formula, space group, system, theory, remark, result, observed
zinc-blende tin monocarbide, -, -, vdW-DF-cx, -, mh* (harmonic average over directions) 0.162 mₑ, -
wurtzite zinc(II) sulfide, -, -1% isotropic strain within the (0001) plane, PBE, -, mh* (harmonic average over directions) 0.447 mₑ, "unstrained ZnS (P63mc): hole mass = 1.4 m_e (along c, top)"
zinc-blende GaN, F-43m, -, r2SCAN+D3(BJ), -, mh* (harmonic average over directions) 0.369 mₑ, GaN (phase not stated): hole mass = 0.6 m_e (4 K)
Zr2N2S, P-3m1, +1% isotropic strain within the (0001) plane, WC, -, mh* (harmonic average over directions) 0.424 mₑ, -
zinc-blende ZnSe, F-43m, -, TPSS, -, mh* (harmonic average over directions) 0.246 mₑ, hole mass = 0.6 m_e (zincblende)
ringwoodite (dimagnesium silicate), -, -, PBE, doubtful, mh* (harmonic average over directions) 4.481 mₑ, -
1T-SnSe2, P-3m1, -, PBE+D3(BJ), doubtful: the gap is so narrow that the bands may be inverted, mh* (harmonic average over directions) 0.466 mₑ, -
zinc-blende SiGe, F-43m, -1.5% biaxial strain in the (001) plane, WC, doubtful: the gap is so narrow that the bands may be inverted, mh* (harmonic average over directions) 0.149 mₑ, -
Al3P2Sb, I-4m2, -0.8% isotropic strain within the (001) plane, PBE+D3, doubtful, mh* (harmonic average over directions) 0.363 mₑ, -
K3LiI4, Pm-3m, -, PBE+D3(BJ), -, mh* (harmonic average over directions) 0.921 mₑ; G_VRH 7.72 GPa; Hill Young's modulus EH 19.65 GPa; highest zone-center phonon frequency of the computed cell 138.4 cm^-1; polycrystalline Poisson's ratio ν (Hill average) 0.272; vL (polycrystal) 2.730 km/s, -
HgMgS2, R3m, -, GLLB-SC, -, mh* (harmonic average over directions) 0.392 mₑ, -
ScAlN2, R3m, -, r²SCAN, doubtful, mh* (harmonic average over directions) 2.239 mₑ, -
KInTe2, I4/mcm, lattice parameters set to TlInTe2 values, r2SCAN+rVV10, -, mh* (harmonic average over directions) 0.562 mₑ, -
rock-salt magnesium selenide, Fm-3m, "uniaxial ε_[110] = +3%, ε⊥ = 0", PBEsol, -, mh* (harmonic average over directions) 0.326 mₑ; strain-induced change in total energy 6.426 meV per atom; uniaxial stress σ (positive in tension) 3.304 GPa, -
MgZnSSe, Pmm2, +1.6% isotropic strain within the (010) plane, PBEsol, -, mh* (harmonic average over directions) 0.386 mₑ; G_VRH 22.01 GPa; Hill Young's modulus EH 58.46 GPa; strain-induced change in total energy 3.119 meV per atom; avg. in-plane stress (+ = tension) 1.606 GPa, -
cristobalite-type boron orthophosphate, I-4, at 4.5 gigapascals, PW91, doubtful, mh* (harmonic average over directions) 2.179 mₑ, -